HSE06 hybrid DFT gives Ba4SiP4 [#218] a calculated smallest valence-to-conduction band separation at the same k-point of 1.75 eV and a calculated band gap including spin-orbit coupling of 1.73 eV.
HSE06 hybrid DFT predicts that AgGaTeSe [#24] has a calculated smallest valence-to-conduction band separation at the same k-point of 1.28 eV, a calculated band gap including spin-orbit coupling of 1.10 eV, a D_calc of 5.71 g/cm^3 and a ΔE vs. competing phases of 14 meV atom⁻¹.
HSE06 hybrid DFT gives Ca4PdO6 [#167] a calculated smallest valence-to-conduction band separation at the same k-point of 3.59 eV and a calculated band gap including spin-orbit coupling of 3.59 eV.
HSE06 hybrid DFT gives Ca2Ni3O8 [C2/m] a calculated smallest valence-to-conduction band separation at the same k-point of 2.72 eV.
HSE06 hybrid DFT gives Li4NCl [#166] a calculated smallest valence-to-conduction band separation at the same k-point of 3.09 eV, a D_calc of 1.72 g/cm^3 and a ΔE vs. competing phases of -7 meV atom⁻¹.
HSEsol gives Na2PbBr4 [#65] a calculated smallest valence-to-conduction band separation at the same k-point of 4.15 eV, a calculated band gap including spin-orbit coupling of 3.47 eV, a D_calc of 4.36 g/cm^3 and a ΔE vs. competing phases of 15 meV atom⁻¹.
HSE06 hybrid DFT gives AgTaWO6 [#46] a calculated smallest valence-to-conduction band separation at the same k-point of 4.22 eV, a calculated band gap including spin-orbit coupling of 3.85 eV, a D_calc of 6.78 g/cm^3 and a ΔE vs. competing phases of 19 meV atom⁻¹.
HSE06 hybrid DFT gives theta-AlF3 a calculated smallest valence-to-conduction band separation at the same k-point of 10.03 eV. When AlF3 (R-3c) is measured, the band gap is 11.0 eV (approximate value).
r2SCANh predicts that MoSb14O24 [P1] has a calculated smallest valence-to-conduction band separation at the same k-point of 3.95 eV, a calculated band gap including spin-orbit coupling of 3.90 eV, a D_calc of 5.10 g/cm^3 and a ΔE vs. competing phases of 63 meV atom⁻¹.
r2SCAN meta-GGA gives Cu2InAlS4 [#82] a calculated smallest valence-to-conduction band separation at the same k-point of 1.18 eV.
HSE06 hybrid DFT gives TlAcO3 [#11] a calculated smallest valence-to-conduction band separation at the same k-point of 2.84 eV and a D_calc of 8.23 g/cm^3.
HSE06 hybrid DFT predicts that Na4PbSi2Se6 [#5] has a calculated smallest valence-to-conduction band separation at the same k-point of 2.81 eV and a calculated band gap including spin-orbit coupling of 2.28 eV.
HSE06 hybrid DFT predicts that CdSb4Te7 [P-3m1] has a calculated smallest valence-to-conduction band separation at the same k-point of 0.53 eV and a calculated band gap including spin-orbit coupling of 0.13 eV.
HSE06 hybrid DFT gives Y3InSe6 [#36] a calculated smallest valence-to-conduction band separation at the same k-point of 2.49 eV.
HSE06 hybrid DFT predicts that PbAs2O6 [P-31m] has a calculated smallest valence-to-conduction band separation at the same k-point of 4.24 eV.
HSE06 hybrid DFT predicts that Ag2BeSnS4 [#121] has a calculated smallest valence-to-conduction band separation at the same k-point of 1.45 eV.
HSE06 hybrid DFT predicts that thortveitite-type Ca2As2O7 [C2/m] has a calculated smallest valence-to-conduction band separation at the same k-point of 5.69 eV and a calculated band gap including spin-orbit coupling of 5.69 eV.
HSE06 hybrid DFT predicts that Cu2BeGeSe4 [#82] has a calculated smallest valence-to-conduction band separation at the same k-point of 1.45 eV.
HSE06 hybrid DFT gives Rb2HgSnTe4 [#121] a calculated smallest valence-to-conduction band separation at the same k-point of 1.68 eV.
HSE06 hybrid DFT gives Zn2InGaO5 [#194] a calculated smallest valence-to-conduction band separation at the same k-point of 3.06 eV and a calculated band gap including spin-orbit coupling of 3.05 eV. When Zn2InGaO5 (P63/mmc) is measured, the band gap is 3.16 eV (powder, diffuse reflectance) and the band gap is 3.23 eV (powder, optical gap).
HSE06 hybrid DFT gives Bi4Ta2O11 [#2] a calculated smallest valence-to-conduction band separation at the same k-point of 4.08 eV and a calculated band gap including spin-orbit coupling of 3.65 eV.
HSE06 hybrid DFT predicts that CdAlSbTe [Pmn21] has a calculated smallest valence-to-conduction band separation at the same k-point of 1.75 eV, a calculated band gap including spin-orbit coupling of 1.52 eV, a D_calc of 5.04 g/cm^3 and a ΔE vs. competing phases of 11 meV atom⁻¹.
HSE06 hybrid DFT predicts that PbAl2Br8 [#12] has a calculated smallest valence-to-conduction band separation at the same k-point of 4.72 eV.
HSE06 hybrid DFT predicts that Sc2(SeO3)3 [P63/m] has a calculated smallest valence-to-conduction band separation at the same k-point of 5.91 eV.